DFT results

## hexagonal KAu4In6 in P-6m2, No. 187, Cd(In) (4-fold site), doped with 16.7% cadmium
DFT-r2SCAN results
density of states within about 0.4 eV of the Fermi level: 0.319 states/eV per atom

## zinc-blende AlAs in F-43m, (110) surface, 6.1 Å film
DFT (LDA) results
calculated band gap: 0.31 eV
experiment: bulk AlAs (F-43m): band gap = 2.16 eV

## Hf2ZrS3Se3, S(Se)^0 (next to 1 Hf and 2 Zr) in a sheet, 27-atom supercell, referenced to the pure elements
DFT-r2SCAN results
remark: doubtful: it includes the strain energy of another functional's geometry
formation energy: -0.41 eV

## monoclinic Si5C3Ge2 in Cm, No. 8
DFT-PBE results
density of states within about 0.4 eV of the Fermi level: 0.132 states/eV per atom